Calculated properties

Calculations on α-ThSi2-type LaSi2 with PBEsol yield a V/N of 21 Å3/atom.
Calculations on Sr2CuSb (Fm-3m) with WC yield a Poisson's ratio (Voigt–Reuss–Hill average) of 0.244, a speed of sound (longitudinal, polycrystalline) of 3.682 km/s, a speed of sound (shear waves, polycrystal) of 2.142 km/s and a Debye temperature (elastic) of 230.6 K.
With r2SCAN, we obtain for HfMoZr2Si4 (Pmmm) (on the lattice of HfMoW2Si4) an average nearest-neighbor distance of 2.553 Å and a Zr-site bond length averaged over the 14 nearest neighbours of 2.885 Å.
Calculations on In2Ga5P5Sb2 (R3m) with AK13 yield an electron effective mass m* of 0.21 mₑ.
Calculations on Fe4AlSi3 (P4/mmm) with MS-PBEl (remark: doubtful: the k-mesh, or the interpolation on it, may be too coarse) yield a density of states within about 0.2 eV of the Fermi energy of 0.239 states/eV per atom.
With HSE06, we obtain for Rb2FeSe2O6 (R-3m) a magnetic moment per atom of 0.4 μB per atom.
Calculations on Ta2MnSe4 (C2/m) (spins parallel) with PBEsol yield a V/N of 19 Å3/atom.
Calculations on RuFeP2 (P21/m) (under biaxial strain of +1% in the (001) plane) with PBEsol yield a density of states within about 0.2 eV of the Fermi energy of 0.488 states/eV per atom, a near-E_F spin polarization of -31.48 %, a highest spin magnetic moment among all atomic sites of 0.308 μ_B, a strain energy of 2.867 meV per atom and a mean in-plane stress σ_∥ (positive = tensile) of 3.796 GPa.
Calculations on GdAu2Si2 (P4/nmm) with HSE06 yield a calculated electronic band gap of 0.0 eV.
With r2SCAN, we obtain for BaRhIrSn2 (P4/nmm) a length of lattice vector a of 4.678 Å, a cell length c of 10.69 Å, a ρ of 9.513 g/cm^3 and an average nearest-neighbor distance of 2.850 Å.
With r2SCAN, we obtain for W2Ru5 (R-3m) (+2.4% biaxial strain in the (0001) plane) an ε_zz (z normal to the (0001) plane) of -1.498 %.
Calculations on Sc5AgAu4 (P4/mmm) with LDA (remark: doubtful) yield a density of states within about 0.2 eV of the Fermi energy of 0.838 states/eV per atom.
With r2SCAN, we obtain for FeCo3Au3 (R3m) (remark: doubtful: it includes the strain energy of another functional's geometry) a ΔH_f of 0.2 eV per atom.
With HSE06, we obtain for CoNi2Cu3Al6 (Pm) (under biaxial strain of +4.5% in the (001) plane) a magnetic moment per atom of 0.1 μB per atom.
Calculations on C2Cl4N3P (Cmcm) with r2SCAN+rVV10 yield a hole effective mass (harmonic mean over directions) of 1.759 mₑ.
Calculations on Sr2CoAsO6 (I4/m) with PET-OMat-S (machine-learned potential) (remark: not the ground state) yield a min. optical phonon freq. at Γ (imag. as negative) of -118.3 cm⁻¹.
Calculations on alpha-N (Pa-3) (at 8 GPa) with TM yield a calculated lowest direct band-gap energy E_dir of 6.570 eV. In the lab, N2 (Pa-3) shows an optical gap of 8.5 eV (film, 6 K, VUV absorption).
With r2SCAN, we obtain for TlPbI3 (Cmcm) a ΔH_f of -0.9 eV per atom.
Calculations on La2Y2Ge2O (I4/mmm) with r2SCAN yield a calculated electronic band gap of 0.0 eV.
Calculations on BaSrZr2As4O16 (C2/m) (strained +1.2% in shear between [010] and [001]) with PBEsol (remark: doubtful: the differences between the cells may be largely numerical noise or rounding) yield an electron effective mass m* of 0.89 mₑ.
Calculations on BaAu2SiS3Se (C2) (C2 atomic arrangement with 50% mixed pairs) with HSE06 yield a ρ of 5.910 g/cm^3, an average nearest-neighbor distance of 2.350 Å, a length of lattice vector a of 10.35 Å, a cell parameter along the b axis of 8.005 Å, a cell length c of 10.27 Å and a conventional unit cell angle β of 103.8 degrees.
With HSE06, we obtain for MgBe3Se4 (P-43m) (under biaxial strain of -3% in the (001) plane) a V/N of 19 Å3/atom.
Calculations on Zn2In2S5 (R3m) (under biaxial strain of -1.5% in the (11-20) plane) with r2SCAN+D3(BJ) yield a strain energy of 3.354 meV per atom and a mean in-plane stress σ_∥ (positive = tensile) of -1.588 GPa.
Calculations on CrGeAl2 (I4/mmm) with PET-OMat-S (machine-learned potential) yield a bulk modulus of 105 GPa.
With r2SCAN, we obtain for Mo2RhAl (P4/mmm) (using the Mo2RhCo cell parameters) a bulk modulus of 323 GPa.
With LDA, we obtain for WMoP2As2 (Cm) a calculated electronic band gap of 0.0 eV.
With PBEsol+D3(BJ), we obtain for NaAg2AlF6 (Fm-3m) (under 4.5 GPa) an electron effective mass m* of 0.45 mₑ.
With PET-OMat-S (machine-learned potential), we obtain for RbKAgAs (P21/m) a V/N of 33 Å3/atom.
With PBEsol, we obtain for Cu7Ni (Fm-3m) a ΔH_f of 0.0 eV per atom.
Calculations on Ba2BO3Br (P321) with DD-r2SCANH yield a calculated electronic band gap of 5.7 eV.
Calculations on Sc3IrO6 (R-3) with LAK (remark: doubtful: it includes the strain energy of another functional's geometry) yield a ΔH_f of -3.1 eV per atom.
With PBEsol+DMFT, we obtain for LaRuIrAsP (C2221) a maximum dynamically screened moment of a d shell in the paramagnetic state of 0.000 μ_B, a maximum instantaneous local moment of a d shell of 1.449 μ_B and a quasiparticle mass enhancement factor m*/m_b of 1.035.